Computed values

## orthorhombic iridium platinum oxide (IrPtO4) in Cmmm
SevenNet-0 (machine-learned potential) results
shear modulus (Hill average): 50.88 GPa
Young's modulus (Hill average): 142.2 GPa

## Cd5S2Se2Te in I-4m2, -4.5% uniaxial strain along [001], other dimensions held
PET-OMat-S (machine-learned potential) results
energy relative to the unstrained cell: 10.80 meV/atom
uniaxial stress, positive in tension: -2.626 GPa

## orthorhombic ScBO3 in Pmmn
PBE results
formation energy: -2.95 eV per atom

## monoclinic ordered In0.4Al0.6As in C2, biaxial ε∥ = +2%, (001) plane
PBE+D3(BJ) results
mean electron effective mass: 0.05 electron masses

## monoclinic platinum palladium silicide (PtPdSi2) in P2_1/m, +2.25% [010]/[001] shear strain
SevenNet-l3i5 (machine-learned potential) results
energy relative to the unstrained cell: 0.830 meV/atom
shear stress: 0.766 GPa

## orthorhombic ordered Zr0.5Ti0.5Si2 in F222, external pressure of 2.5 GPa
PET-OMat-S (machine-learned potential) results
volume: 15.2 Å³ per atom

## monoclinic Ge3SSeTe in Cm, +6.75% [010]/[001] shear strain
PBE results
energy relative to the unstrained cell: 15.21 meV/atom
shear stress: 2.923 GPa

## hexagonal zirconium oxide (Zr3O) in P6_322, under uniaxial strain of -1.5% in the [11-20] direction
PBE results
density of states within about 0.2 eV of the Fermi level: 0.698 states/eV per atom
energy relative to the unstrained cell: 1.596 meV/atom
uniaxial stress, positive in tension: -1.791 GPa

## orthorhombic FePtNi intermetallic in Imm2
PBEsol results
net magnetic moment: 1.23 μB per atom

## Pt2Si in I4/mmm, +2.4% biaxial strain in the (110) plane
PBEsol results
volume: 15.9 Å³ per atom
measured: unstrained Pt2Si (I4/mmm): volume 15.49 Å³/atom (diffraction)

## tetragonal NbSiO4 in I-4m2
LDA results
remark: doubtful
formation energy: -2.84 eV per atom

## tetragonal cesium cobalt bromide (Cs3CoBr5) in I4/mcm, +2% biaxial strain parallel to (001), zero out-of-plane strain
LDA results
calculated band gap: 0.59 eV

## tetragonal PtCu intermetallic in P4/mmm, external pressure of 12 GPa
WC results
volume: 12.7 Å³ per atom

## cubic ZrSiO4 in F-43m
GW (G₀W₀@PBE) results
calculated smallest direct gap: 6.840 eV

## tetragonal GeO2, +2% uniaxial deformation along [001], cell otherwise fixed
HSE06@PBE results
calculated band gap: 3.07 eV
measured: unstrained GeO2 (rutile, P42/mnm): band gap 4.68 eV

## trigonal ordered MoS1.5Se0.5 in P3m1
PBEsol results
hole mass (harmonic mean over directions): 0.784 m_e

## hexagonal Gd2SSe2 in P-6m2
PBE results
largest spin moment on one atom: 6.771 μB

## orthorhombic magnesium chloride (MgCl2) in Pmma
PBE+D3(BJ) results
remark: without LO-TO splitting
highest zone-center phonon frequency: 451 cm⁻¹

## TaMo3S8 in P-6m2, -1% biaxial strain in the (0001) plane
GFN1-xTB (tight binding) results
remark: doubtful: it relaxed to a cell whose proportions differ from the given one's by over 8%
calculated band gap: 0.00 eV

## cubic barium bismuth tantalum sulfide (Ba2BiTaS6) in Fm-3m
PBEsol results
formation energy: -1.21 eV per atom

## ε-TiO
r2SCAN results
remark: doubtful: it includes the strain energy of another functional's geometry
formation energy: -2.81 eV per atom
measured: TiO (phase not stated): formation enthalpy -542.9 kJ/mol, or -2.813 eV/atom (298 K)

## NaAuC2N2 in R-3, -0.5% biaxial strain in the (0001) plane
WC results
calculated smallest direct gap: 1.344 eV

## PtNiS2 in Pmmm
SevenNet-l3i5 (machine-learned potential) results
volume: 17.5 Å³ per atom

## trigonal hafnium niobium aluminum carbide (Hf3Nb3Al2C4) in P-3m1, under uniaxial strain of -0.75% in the [0001] direction
PBE results
mean transverse strain: 0.165 %

## monoclinic barium lead titanium oxide (BaPbTi2O6) in Cm
WC results
calculated smallest direct gap: 2.513 eV

## cubic LaH2
PBEsol results
bulk modulus: 67 GPa
measured: bulk modulus 66.7 GPa (at room temperature, by high-pressure x-ray diffraction)

## rhombohedral Sc2SSeTe in R3m
PBE+D3(BJ) results
density: 4.473 g/cm³
mean distance to the nearest neighbour: 2.633 Å
lattice constant a: 3.892 Å
lattice constant c: 27.89 Å

## monoclinic ordered GeS0.25Se1.75 in C2, +1.5% biaxial strain parallel to (010), zero out-of-plane strain
PBE results
remark: doubtful
hole mass (harmonic mean over directions): 0.560 m_e

## zinc-blende GeC in F-43m
LDA results
calculated smallest direct gap: 3.675 eV

## nickel oxide (NiO), two-dimensional crystal, in the CuO lattice
PBE results
net magnetic moment: 0.57 μB per atom

## zinc-blende GaP in F-43m
GFN1-xTB (tight binding) results
transverse speed of sound in a polycrystal: 3.264 km/s
elastic Debye temperature: 382.4 K
measured: transverse speed of sound 3.75 km/s, Debye temperature 446 K (300 K)

## trigonal tantalum niobium silicide (TaNbSi) in P3m1
PBE results
bulk modulus: 161 GPa